| formula | symmetry | system | method | result | experiment |
|---|---|---|---|---|---|
| tetragonal AgNiPS4 | I4/mcm, no. 140 | - | r2SCAN+rVV10 | total magnetic moment per atom 0.00 μ_B/atom | - |
| pyroxmangite (manganese metasilicate) | - | - | r2SCAN+U | volume per atom 11.6 A^3/atom | volume = 11.60 Å³/atom (diffraction) |
| tetragonal Sr2MnCrAsO3 | P4/nmm, no. 129 | - | DFT-r2SCAN | density ρ 5.36 g/cm^3; formation energy ΔEcp relative to the most competing phases -29 meV per atom; atomization energy per atom 4.95 eV per atom | - |
| monoclinic AuCrSnTe5 (gold chromium tin telluride) | P2/m, no. 10 | - | r2SCAN+rVV10 | largest atom-resolved magnetic moment 3.16 Bohr magnetons; μ_0M_s 0.00 T; modulus of the electron spin polarization P(EF) 0.00 %; lowest energy among non-FM spin configurations, referenced to FM -36 meV per magnetic atom | - |
| Cr3Fe3Si2P | P-62m | j: 0.6, double counting: fixed, bands: r2scan, kelvin: 600 | r2SCAN+DMFT at 600 K with J = 0.6 eV and a fixed double counting, paramagnetic | energy gap from paramagnetic DMFT 0.0 eV; largest long-lived local moment of the paramagnet along a single axis from dynamical mean-field theory 1.13 Bohr magnetons; maximum root-mean-square z component of the instantaneous local moment in DMFT 2.18 Bohr magnetons | - |
| tetragonal Be3P2 (beryllium phosphide) | P-421m, no. 113 | - | SCAN | formation energy -0.35 eV per atom | - |
| orthorhombic FeGa2S5 (iron gallium sulfide) | Pmn21, no. 31 | - | r2SCAN+rVV10 | formation energy -0.65 eV per atom | - |
| chalcopyrite CuGaSe2 | I-42d | - | DFT-r2SCAN | B0 70 GPa | bulk modulus = 71 GPa (chalcopyrite) |